- L12 TiPd3, (111) plane strained biaxially by -3%: MACE-MPA-0 (machine-learned potential) volume per atom 15 A^3/atom [lab value: unstrained TiPd3 (Pm-3m): volume = 13.94 Å³/atom (diffraction)]